Formula  Space group  measured  Theory  V/N [Å3/atom]
SrTa3O8  Amm2  -  r2SCAN  13.3
Na3CaFe2(PO4)3  C2/m  -  r2SCAN+U  11.6
tetragonal barium platinum silicide (BaPt₅Si)  P4/mmm, No. 123  -  PBEsol  17.4
kappa-gallium(III) oxide  Pna2₁, No. 33  Ga2O3 (C2/m): volume = 10.44 Å³/atom (273 K, diffraction)  PBEsol  10.2
tetragonal Al₂₀Rh₅YSr₄Si₁₀  P4/m, No. 83  -  r2SCAN  18.2
tetragonal rhodium telluride (Rh₂Te)  I4/mmm, No. 139  -  r2SCAN  18.1
Li4ZnGa2  Cmcm  -  r2SCAN  14.7
CuPt-ordered InGaSb2  R3m  -  r2SCAN+rVV10  31.6
monoclinic antimony(III) telluride (Sb₂Te₃)  C2/m, No. 12  Sb2Te3 (R-3m): volume = 31.97 Å³/atom (302 K, diffraction)  r2SCAN+rVV10  33.3
orthorhombic vanadium oxydifluoride (VOF₂)  Cmcm, No. 63  -  r2SCAN+U+rVV10  11.8
Pt3Ge2  Cmcm  Pt3Ge2 (Pnma): volume = 15.83 Å³/atom (diffraction)  r2SCAN  16.2
Mo2CuAl5  P-4m2  -  revTPSS  14.3
orthorhombic radium cadmium antimonide (RaCd₂Sb₂)  Pnma, No. 62  -  HSE06+D3  30.8
triclinic osmium iridium silicide (Os₁₁IrSi₁₂)  P1, No. 1  -  r2SCAN  13.5
wurtzite zinc sulphide  -  volume = 19.81 Å³/atom (diffraction)  HSE06+D3  19.2
monoclinic Sn₂OF₂  C2/m, No. 12  volume = 18.87 Å³/atom (diffraction)  HSE06  20.2
tetragonal SnZn₂GeP₄  I-4, No. 82  -  HSE06+D3  20.6
rhombohedral aluminum chromium fluoride (AlCrF₆)  R-3, No. 148  -  r2SCAN+U  11.2
orthorhombic TlSbO₂  Pbcm, No. 57  -  PBEsol  20.1
tetragonal intermetallic InPb₂Bi₂  I4/mmm, No. 139  -  r2SCAN  30.6
monoclinic silver bismuth indium sulfide (Ag₂BiInS₄)  P2/c, No. 13  -  r2SCAN  21.2
MgAlSiAs3  C2221  -  r2SCAN  23.2
hexagonal Sr₃C₆F₅  P-6m2, No. 187  -  r2SCAN  12.1
orthorhombic silicon diselenide (SiSe₂)  Ibam, No. 72  -  HSE06  35.5